Calculated properties

With r2SCAN meta-GGA, we obtain for rock-salt SnS (Fm-3m) a shear modulus (Hill average) of 33.65 GPa, a Young's modulus (Hill average) of 84.80 GPa, an energy relative to the Pnma structure of 92.95 meV/atom, a Poisson's ratio (Hill average) of 0.260, a longitudinal speed of sound in a polycrystal of 4.502 km/s and a transverse speed of sound in a polycrystal of 2.563 km/s. In the lab, SnS (Pnma) shows a shear modulus of 23.1 GPa (at room temperature, from the speeds of sound, on a sintered polycrystal), a Young's modulus of 39.6 GPa (ultrasonic pulse echo), a Poisson's ratio of 0.37 (ultrasonic pulse echo), a longitudinal speed of sound of 3715 m/s (ultrasonic pulse echo) and a transverse speed of sound of 1701 m/s (ultrasonic pulse echo).
With PET-OMat-S (machine-learned potential), we obtain for CoRuSi2 (P4/mmm) a shear modulus (Hill average) of 91.92 GPa, a Young's modulus (Hill average) of 242.4 GPa, an elastic constant C11 of 349.5 GPa, an elastic constant C12 of 171.3 GPa, an elastic constant C13 of 147.3 GPa and an elastic constant C33 of 374.1 GPa.